First-principles data

PBE+D3(BJ) run on monoclinic Ag5CuGe2 in Pm, same cell size and shape as Ag5CuSn2 finished: computed band gap = 0.0 eV
AM05 run on cubic perovskite LiBaF3 finished: computed band gap = 6.6 eV [experimental value: optical gap = 10.08 eV (single crystal, VUV absorption edge)]